Crystal, Space group, System, Method, Remark, Result, expt.
LaRhGe3, "I4mm, #107", -, PBE, -, lattice parameter along the a axis 4.462 Å; lattice parameter c 10.17 Å; density 7.543 g/cm^3; average distance from each atom to its closest neighbor 2.605 Å; shortest interatomic distance d_min 2.421 Å, "a = 4.423 Å (single crystal, 300 K, single-crystal X-ray diffraction)"
L12 TiCo3, Pm-3m, "(111) surface, 6.1 Å film", PBEsol, -, magnetic moment per atom 0.7 μB per atom, -
ordered Ga2P0.5Sb0.5Bi, "I-42m, #121", -, PBEsol+D3, doubtful: it includes the strain energy of another functional's geometry, heat of formation -0.1 eV/atom, -
C15 ScNi2, -, "Co_Ni, 1/16 substitution", PBEsol, -, N(E) within ~0.4 eV of E_F 0.860 states/eV per atom, -
β-brass (CuZn), Pm-3m, "(110) surface, 4.2 Å film", PBE, -, work function φ 4.4 eV, -
ordered Hf0.25Ti0.75O2, "Immm, #71", "vanadium-on-titanium substitution (site 1 of 2), 1/9 substitution", PBEsol, -, total spin moment per cell 1 Bohr magnetons, -
titanium(110), "Fm-3m, #225", 11.5 Å thick film, PBE, -, work function φ 2.6 eV, Ti (P63/mmc): work function = 4.2 eV (photoelectric emission)
Cd4S3Se, P3m1, "Au substituting for Cd (site 4 of 4), 6.25% Au", PBEsol, doubtful, total spin moment per cell 0.428 Bohr magnetons; maximum atom-resolved spin moment 0.103 Bohr magnetons, -
titanium(IV) sulfide, "P-3m1, #164", -, r²SCAN, doubtful: it includes the strain energy of another functional's geometry, heat of formation -1.5 eV/atom, "formation enthalpy = -407 kJ/mol (powder, thermochemical tables of Kubaschewski et al.)"
In6PNAs2Sb2, Cm, -, r²SCAN, -, density 5.694 g/cm^3; average distance from each atom to its closest neighbor 2.503 Å; lattice parameter along the a axis 18.50 Å; unit-cell parameter b 4.243 Å; lattice parameter c 8.605 Å; β (conventional cell) 103.2 deg, -
tripotassium phosphide(0001), "P63/mmc, #194", 10.1 Å thick film, PBE+D3, -, valence band maximum below the vacuum level 2.1 eV, -
Ge3Sn2Si3, Cm, -, PBE, -, G_H 41.55 GPa; polycrystalline Young's modulus (Hill) 100.6 GPa; maximum zone-centre vibrational frequency of the computational cell 438.5 1/cm; ΔE_mix vs. Cm Ge3Si5 and Cm Ge3Sn5 64.04 meV/atom, -
NiAgIn4(100), "I422, #97", 10.2 Å thick film, PBE, -, N(E) within ~0.2 eV of E_F 0.505 states/eV per atom, -
hcp magnesium metal, -, -, r²SCAN, -, N(E) within ~0.4 eV of E_F 0.349 states/eV per atom, -
Ti2CSn MAX phase, -, -, PBE, -, lattice parameter along the a axis 3.176 Å; lattice parameter c 13.80 Å, "a = 3.16, c = 13.68 Å"
Pd, Fm-3m, "(111) surface, 6.7 Å film", LDA, -, N(E) within ~0.2 eV of E_F 2.382 states/eV per atom, -